PBE+D3(BJ) predicts that beta-cristobalite silica [Fd$\bar{3}$m, #227] has a volume of 17.2 A^3/atom. Measurements on it find a volume of 15.04 Å³/atom (diffraction). DFT (PBE) gives tetragonal ordered PbZr$_{0.5}$Ti$_{0.5}$O$_{3}$ [P4/mmm, #123] a directionally averaged hole effective mass (harmonic mean) of 0.467 mₑ. DFT (PBEsol) predicts that a sheet of TiHfS2Se2 has a theoretical E$_{gap}$ of 0.00 eV. DFT (PBE) predicts that Hf3Fe5B2 [P4/mbm] has a net magnetic moment μ of 0.13 μB/atom. HSE06@PBE gives 1T-hafnium diselenide [P$\bar{3}$m1, #164] ((0001) biaxial strain, ε$_{∥}$ = -1.5%, ε$_{⊥}$ = 0) a theoretical E$_{gap}$ of 0.80 eV. Experimentally, unstrained HfSe2 (CdI2 type, P-3m1) has a band gap of 1.13 eV (indirect, optical absorption). DFT (PBEsol) gives Ga2Al2PAs3 [P-4m2] (+0.5% biaxial strain in the (001) plane) a directionally averaged hole effective mass (harmonic mean) of 0.184 mₑ, an energy relative to the unstrained structure of 0.396 meV/atom and a mean biaxial stress (tension positive) of 0.572 GPa. DFT (PBE) gives tetragonal ordered Zr$_{0.5}$Ti$_{0.5}$S$_{2}$ [P$\bar{4}$m2, #115] a theoretical E$_{gap}$ of 0.25 eV. DFT (LDA) gives cubic ordered Al$_{0.25}$Ga$_{0.75}$P [P$\bar{4}$3m, #215] (same cell size and shape as AlIn$_{3}$P$_{4}$) an average distance from each atom to its closest neighbor of 2.481 Å and an avg. NN distance at the Ga site (4 neighbors) of 2.480 Å. GFN1-xTB (tight binding) gives Ga5PAs4 [I-4m2] a K$_{0}$ of 58 GPa. DFT (PBEsol) gives tetragonal Hf$_{2}$N (dihafnium nitride) [P4$_{2}$/mnm, #136] (+1.2% (001) biaxial strain) a volume of 15.3 A^3/atom. hybrid DFT (HSE06) predicts that a free-standing 2D crystal of ordered In$_{0.75}$Ga$_{0.25}$Se$_{0.75}$S$_{0.25}$ (biaxial in-plane strain ε = -1.5%) has a theoretical lowest direct band-gap energy E$_{dir}$ of 2.544 eV. DFT (PBE) predicts that monoclinic Ga$_{6}$PAs$_{5}$ [Cm, #8] (-0.75% (001) biaxial strain) has a theoretical lowest direct band-gap energy E$_{dir}$ of 0.429 eV. DFT (PBEsol) predicts that a sheet of SnPt2Se6 (+2% biaxial strain in its plane) has an electron affinity (EA) of 4.47 eV. MACE-MPA-0 (machine-learned potential) gives hexagonal Co$_{6}$NbGe$_{3}$Si$_{3}$ [P6mm, #183] (shear strain of +4.5% between the [0001] and [1$\bar{1}$00] directions) an energy relative to the unstrained structure of 5.411 meV/atom and a shear stress of 3.146 GPa. PET-MAD-S 1.6 (machine-learned potential) gives orthorhombic ordered TiTa$_{0.5}$Nb$_{0.5}$Ru$_{2}$ [Pmmm, #47] a modulus of rigidity (Hill average) of 73.91 GPa and a Young's modulus E in the Hill approximation of 192.9 GPa. LAK predicts that alpha-aluminum arsenate (same cell size and shape as AlPO$_{4}$) (remark: doubtful) has a directionally averaged hole effective mass (harmonic mean) of 4.285 mₑ. DFT (PBEsol) predicts that a free-standing 2D crystal of ordered HfSe$_{1.5}$Te$_{0.5}$ (biaxial in-plane strain ε = +2.4%) has an energy relative to the unstrained structure of 9.887 meV/atom and an average in-plane stress (tensile positive) of 1.616 N/m. PET-MAD-S 1.6 (machine-learned potential) predicts that tetragonal NbTa$_{2}$HfC$_{4}$ [I4/mmm, #139] (+0.75% (110) biaxial strain) has an energy relative to the unstrained structure of 2.014 meV/atom and a mean biaxial stress (tension positive) of 3.724 GPa. AM05 predicts that monoclinic Cd$_{2}$MgSe$_{3}$ [P2$_{1}$, #4] ([010] axis strained by +1%, remaining dimensions unchanged) has a theoretical lowest direct band-gap energy E$_{dir}$ of 1.177 eV. WC predicts that tetragonal CrLi$_{2}$Se$_{2}$ [P$\bar{4}$m2, #115] (remark: doubtful: it includes the strain energy of another functional's geometry) has a formation energy per atom of -0.77 eV/atom. DFT (PBE) gives W2TeO9 [Cmmm] a volume of 15.2 A^3/atom. HSE06@PBE predicts that Ge3Si3N8 [P-6] (-3% biaxial strain in the (0001) plane, other dimensions held) has a theoretical E$_{gap}$ of 5.15 eV. DFT (PBE) predicts that hexagonal BTO (uniaxial [0001] strain of -2%) has an electron effective mass m* of 0.67 mₑ. When BaTiO3 (P4mm) is measured, the electron mass is 6.5 m_e (n-type). DFT (LDA) predicts that trigonal V$_{2}$Hf$_{3}$S$_{10}$ [P$\bar{3}$m1, #164] has a near-Fermi-level density of states (DOS, window half-width ≈ 0.4 eV) of 0.370 states/eV per atom, a spin polarization near the Fermi level of 64.01 % and a maximum atom-resolved spin moment of 1.086 Bohr magnetons.